{"formula": "BaSrCa2S8", "sg": "P422", "xc": "HSE06", "theoretical smallest direct gap [eV]": 2.329, "hole mass (harmonic mean over directions) [m_e]": 0.492}
{"formula": "zirconium molybdate", "sg": "P-3m1, #164", "case": "+2% uniaxial deformation along [1-100], cell otherwise fixed", "xc": "HSE06+D3", "theoretical smallest direct gap [eV]": 4.757, "energy relative to the unstrained cell [meV/atom]": 2.009, "uniaxial stress, positive in tension [GPa]": 2.335}
{"formula": "CuNbO3", "sg": "P2_1/c, #14", "case": "under biaxial strain of -2% in the (001) plane", "xc": "evGW@r2SCAN", "theoretical smallest direct gap [eV]": 1.752, "median energy of the optical transitions [eV]": 5.986, "experiment": "unstrained CuNbO3 (C2/m): smallest direct gap 2.09 eV (powder, diffuse reflectance)"}
{"formula": "ordered AlSe0.5S0.5", "sg": "P2/m, #10", "xc": "QSGW", "theoretical band gap [eV]": 3.13}